Task: estimate the vdW-DF2 result for trigonal FGaS (P3m1) (at a pressure of 0.5 GPa).
Answer: atomic volume 20.7 Å3/atom

Q: What does DFT (PBEsol) give for monoclinic CrN4Sc3 (P2/c)?
A: The atomic volume is 10.4 Å3/atom.

Task: estimate the rev-vdW-DF2 result for rhombohedral BrPPbSr (R3m) (under uniaxial strain of +0.5% in the [1-100] direction).
Answer: atomic volume 30.9 Å3/atom

Task: estimate the DFT (PBEsol) result for tetragonal Cd2Pb2SeTe3 (I4/mmm).
Answer: atomic volume 28.9 Å3/atom

Task: estimate the DFT (PBEsol) result for rhombohedral Pb7S3SeTe3 (R3m).
Answer: atomic volume 29.2 Å3/atom

Q: What does HSE06 hybrid DFT give for monoclinic Co3Mo4NiRh8 (Cm) (remark: doubtful)?
A: The atomic volume is 13.4 Å3/atom.

Q: What does GAM give for tetragonal Ge4TaZr5 (P4/m) ((001)-plane biaxial strain: -2%)?
A: The atomic volume is 18.3 Å3/atom.

Q: What does r2SCAN meta-GGA give for rhombohedral CoNi2Sn4 (R-3m)?
A: The atomic volume is 18.2 Å3/atom.

Q: What does PET-MAD-S 1.6 (machine-learned potential) give for monoclinic AsBa2BiZn (P21/m) ((010)-plane biaxial strain: -3%)?
A: The atomic volume is 34.7 Å3/atom.

Q: What does r2SCAN+rVV10 give for tetragonal Ni2RuSi5Ti2 (I4mm) (I4mm atomic arrangement with 56% mixed pairs)?
A: The atomic volume is 12.6 Å3/atom.

Q: What does DFT-LDA give for cubic GaIrMgTi (F-43m)?
A: The atomic volume is 14.4 Å3/atom.

Q: What does BEEF-vdW give for Mg2ZnHgSe4 (Cm) (-1% uniaxial strain along [100])?
A: The atomic volume is 27.3 Å3/atom.

Q: What does r2SCAN meta-GGA give for orthorhombic AlN2Ti (Pmma)?
A: The atomic volume is 10.5 Å3/atom.

Task: estimate the DFT (PBEsol) result for orthorhombic AlGaGe2Mn2 (Imma) (non-spin-polarized).
Answer: atomic volume 14.3 Å3/atom

Q: What does DFT (PBEsol) give for tetragonal O10Sn3Sr4 (I4/mmm) ((100)-plane biaxial strain: +1.6%)?
A: The atomic volume is 14.3 Å3/atom.

Task: estimate the r2SCAN meta-GGA result for powellite (CaMoO4) (at a pressure of 4 GPa).
Answer: atomic volume 12.5 Å3/atom
As measured, CaMoO4 (I41/a) at ambient pressure has a volume of 12.98 Å³/atom (diffraction).

Task: estimate the PET-OMat-S (machine-learned potential) result for Fe7Ni (Pmmm).
Answer: atomic volume 11.5 Å3/atom

Q: What does DFT (PBEsol) give for Fe3PdNi12 (P4/mmm)?
A: The atomic volume is 10.8 Å3/atom.

Q: What does PET-OMAD-S (machine-learned potential) give for orthorhombic Nb3Ru (Cmcm) ((001)-plane biaxial strain: +3%)?
A: The atomic volume is 16.8 Å3/atom.

Q: What does vdW-DF-C09 give for trigonal F6LiRbTi (P312)?
A: The atomic volume is 15.8 Å3/atom.

Q: What does DFT (PBEsol) give for tetragonal Al8CoPt2Ru5 (I4/mmm) ((100)-plane biaxial strain: +2%)?
A: The atomic volume is 13.5 Å3/atom.

Q: What does PET-MAD-S 1.6 (machine-learned potential) give for cubic Br6Cs2Po (Fm-3m)?
A: The atomic volume is 38.1 Å3/atom.
In experiments on it, the volume is 36.87 Å³/atom (diffraction).

Task: estimate the MACE-MPA-0+D3(BJ) (machine-learned potential) result for rhombohedral Lu2O12Pb2W2Zn (R-3).
Answer: atomic volume 12.7 Å3/atom

Task: estimate the r2SCAN meta-GGA result for trigonal ordered Sn0.0625Ge0.875Si0.0625 (P3m1).
Answer: atomic volume 23.4 Å3/atom

Q: What does DFT (PBEsol) give for rhombohedral LaPSbY (R3m)?
A: The atomic volume is 27.4 Å3/atom.

Q: What does SCAN+rVV10 give for orthorhombic Cl4Li2Mg (Cmmm)?
A: The atomic volume is 18.8 Å3/atom.

Task: estimate the SevenNet-l3i5 (machine-learned potential) result for orthorhombic AlPtRh3 (Imm2) (remark: doubtful: it relaxed to a cell whose proportions differ from the given one's by over 8%).
Answer: atomic volume 14.5 Å3/atom

Task: estimate the PET-OMat-S (machine-learned potential) result for orthorhombic B2CoMn (Pmc21) (at a pressure of 6 GPa).
Answer: atomic volume 7.9 Å3/atom

Task: estimate the SevenNet-l3i5 (machine-learned potential) result for Hf2Co3NiSi4 (C222).
Answer: atomic volume 13.5 Å3/atom

Q: What does PET-OMat-S (machine-learned potential) give for tetragonal Co11NiRu2Zn2 (I4/mmm)?
A: The atomic volume is 11.4 Å3/atom.

Task: estimate the PET-MAD-S 1.6 (machine-learned potential) result for tetragonal Al3Cu2Ni2 (I4mm).
Answer: atomic volume 12.0 Å3/atom

Q: What does DFT (PBEsol) give for tetragonal La2Pt3Sn4Zn (P-4m2) ((001)-plane biaxial strain: +1.5%)?
A: The atomic volume is 22.5 Å3/atom.